Simulation summary

| formula | space group | method | remark | computed VBM–CBM gap [eV] | measured |
|---|---|---|---|---|---|
| BeNH | P-3m1 | r2SCAN+rVV10 | - | 3.50 | - |
| Ba2In4AsP3 | P3m1 | G0W0 with spin-orbit coupling | - | 0.64 | - |
| Na3Li3Lu4O9 | R3m | HSE06 | - | 3.02 | - |
| SrPtH4 | C2/c | DD-RSH-CAM with spin-orbit coupling | - | 3.90 | - |
| BaSr3Mn4O12 | P-6m2 | r2SCAN+U | - | 2.31 | - |
| Ga2S3 | R-3m | HSE06 | - | 0.87 | Ga2S3 (monoclinic, Cc): band gap = 3.05 eV (single crystal, 300 K, thermoreflectance) |
| Cs2Cu2SnSe4 | Ibam | HSE06 | - | 1.88 | - |
| BiNbO4 | P2/c | HSE06 | - | 3.32 | BiNbO4 (phase not stated): band gap = 3.5 eV |
| H4BN | Amm2 | HSE06 | - | 6.39 | - |
| SnP2O7 | P21/c | HSE06 | - | 6.27 | - |
| LiCa5Mg9P9S | P3m1 | HSE06 | - | 1.25 | - |
| BaSr2SbN | P63/mmc | r2SCAN | - | 1.05 | - |
| PrOs2 | P63/mmc | r2SCAN | 4f levels left out | 0.00 | - |
| PtGeTe | P213 | optB86b-vdW | - | 0.15 | - |
| double perovskite Cs2AgInF6 | Fm-3m | r2SCAN | - | 2.76 | - |
| Be2SiO4 | I-42d | DD-r2SCANH | - | 10.23 | Be2SiO4 (R-3): band gap = 8.5 eV (single crystal, 300 K, estimate from VUV reflection and luminescence excitation spectra) |